Simulation summary

SnHgCu2Se2Te2 in Fmm2 by r2SCAN → mean atomic volume 27.4 Å3/atom
Pd2Ga3 in P-3m1, on the lattice of Pd2Al3 by HSE06 → N(E) within ~0.2 eV of E_F 0.220 states/eV per atom
Ag3In in I4/mmm by LDA → mean atomic volume 17.0 Å3/atom [measured: Ag3In (Pm-3m): volume = 17.79 Å³/atom (diffraction)]
CaRh2Zn2B in P4/mmm by TPSS → N(E) within ~0.2 eV of E_F 0.368 states/eV per atom
BaB2HfO6 in R-3, uniaxially strained by +2% along [11-20] by HSE06 → c lattice constant 16.98 Å, theoretical density 5.460 g/cm^3, average nearest-neighbor distance 1.584 Å, shortest B–X distance (X in the first shell) 1.368 Å, largest B–ligand distance in the first coordination shell 1.373 Å, mean transverse normal strain -0.745 %
CuBSe2 in C2/m by r2SCAN → average distance from Cu to its 4 nearest neighbors 2.457 Å
As2OSeS in P1, -1.6% (010) biaxial strain by r2SCAN+D3(BJ) → mean atomic volume 21.0 Å3/atom
barium hafnium sulfide (BaHfS3) in C2/m by rev-vdW-DF2 → mean atomic volume 25.3 Å3/atom
orthorhombic tridymite (SiO2) in C2221 by HSE06 → lattice parameter a 5.029 Å, cell parameter along the b axis 8.853 Å, c lattice constant 8.353 Å, theoretical density 2.146 g/cm^3, average nearest-neighbor distance 1.605 Å, shortest O–X distance (X in the first shell) 1.602 Å [measured: a = 5.034, b = 8.755, c = 8.212 Å (diffraction, on the paper's own axes), density = 2.26 g/cm³ (α-tridymite, natural mineral)]
HfRb2Br4I2 in C2/m by r2SCAN → mean atomic volume 38.2 Å3/atom
Ge3S5Se in Cm by HSE06+D3(BJ) → calculated electronic band gap 0.94 eV
BiNbMg4N6 in Cm by PET-OMat-S+D3(BJ) (machine-learned potential) → formation energy from the elements -0.63 eV/atom
bismuth oxytelluride (Bi2O2Te) in I4/mmm, uniaxially strained by +3% along [001] by r2SCAN → mean atomic volume 20.7 Å3/atom
L12 FeNi3, uniaxially strained by -3% along [110] by PBEsol+DMFT → maximum long-time d-shell magnetic moment in the paramagnetic phase 2.529 μB, instantaneous d-shell moment (maximum over sites) 2.747 μB
hexagonal zirconium(II) oxide, uniaxially strained by +1.6% along [1-100] by LAK → N(E) within ~0.2 eV of E_F 0.027 states/eV per atom, strain energy 2.608 meV atom⁻¹, longitudinal stress in uniaxial tension (+) or compression (−) 4.527 GPa
Ti2Nb2C3 in R3m, lattice fixed to that of Nb2V2C3 by rev-vdW-DF2 → N(E) within ~0.2 eV of E_F 0.458 states/eV per atom
AgLaLi2I6 in P-3m1 by PBEsol → mean atomic volume 50.6 Å3/atom
Cd2SrBa2 in P-3m1 by PBEsol → ρ(300 K) 90.9 μΩ·cm
3C-carborundum, +0.5% (111) biaxial strain by r2SCAN → strain energy 0.953 meV atom⁻¹, ⟨σ_∥⟩ (tension positive) 3.036 GPa
Pd2AsTe in P-6m2 by r2SCAN → ρ(300 K) 37.7 μΩ·cm
BiScO4 in C2/c by PET-OMat-S (machine-learned potential) → lowest optical phonon frequency at Γ (imaginary shown as negative) 88.18 cm^-1
B2AsN in P-4m2 by vdW-DF3-opt2 → mean atomic volume 9.6 Å3/atom
ordered PdTe0.75Se1.25 in P3m1 by HSE06 → formation energy from the elements -0.34 eV/atom
Y2Au3Zn in R-3m by r2SCAN → formation energy from the elements -0.62 eV/atom